PET-MAD-S 1.6 (machine-learned potential) gives Ga2LiSc (R-3m, No. 166) a B_0 of 63 GPa. HSE06 hybrid DFT predicts that AuCaSrP (F-43m, No. 216) has a calculated energy band gap of 0.8 eV. DFT (PBEsol) gives RuAl2 (Fddd) (-1% biaxial strain in the (001) plane) an energy difference ΔE with respect to the unstrained lattice of 3.313 meV/atom and an average in-plane normal stress (+ tensile, − compressive) of -3.928 GPa. DD-RSH-CAM gives GaBa2K2BO6 (Cm, No. 8) a calculated energy band gap of 6.0 eV. SOGGA predicts that ordered In0.4Ga0.6P0.8Sb0.2 (R3m, No. 160) (remark: without LO-TO splitting) has a top zone-centre optical mode of 364 1/cm. r2SCAN+SOC gives AlFe (Imma, No. 74) a mean density of states in a window of roughly ±0.2 eV centred on E_F of 0.570 states/eV per atom, a largest atomic spin magnetic moment of 2.378 Bohr magnetons and a largest orbital moment magnitude on any atom of 0.054 Bohr magnetons. As measured, AlFe (Pm-3m) has an ordered moment of 0 μB (for Fe). DFT (PBEsol) predicts that Na2MgCl4 (Cmmm) has a lowest optical phonon frequency at Γ (imaginary shown as negative) of 83.15 1/cm, an average electronic part of the relative permittivity of 2.516 and a directionally averaged long-wavelength refractive index of 1.586. In experiments on Na2MgCl4 (Pbam), the refractive index is 1.6 (at 589 nm, greatest principal value). PET-OMat-S (machine-learned potential) predicts that Co5Mn (P-62m, No. 189) has a mean atomic volume of 11 Å^3/atom. r2SCANh gives Cs2K2Mg4SbP3 (I4mm) a calculated E_g (direct) of 2.145 eV. PET-OMat-S (machine-learned potential) predicts that Mg2ScSn (P4/mmm) has a lowest optical phonon frequency at Γ (imaginary shown as negative) of 142.1 1/cm. r2SCAN meta-GGA predicts that Li2AgPS4 (I-42m) (remark: without LO-TO splitting) has a top zone-centre optical mode of 526 1/cm. HSE06 hybrid DFT predicts that AlIrRuTi (F-43m, No. 216) (remark: without LO-TO splitting) has a top zone-centre optical mode of 335 1/cm. r2SCAN meta-GGA gives ordered Ba0.25Sr0.5Ca0.25Se (P2/m, No. 10) (-2% [100] uniaxial strain) a mean atomic volume of 31 Å^3/atom. r2SCAN+rVV10 predicts that CuGeP2 (I-42d, No. 122) (+2% (001) biaxial strain) has a mean density of states in a window of roughly ±0.2 eV centred on E_F of 0.497 states/eV per atom. r2SCAN+D3(BJ) predicts that Nb2V3Al (R-3m) has a mean atomic volume of 15 Å^3/atom. PBEsol+DMFT gives V2Se (P4/nmm, No. 129) a largest persistent d-electron local moment in the paramagnet of 0.263 Bohr magnetons, a largest instantaneous d-shell magnetic moment of 1.904 Bohr magnetons and a m*/m_band of 1.300.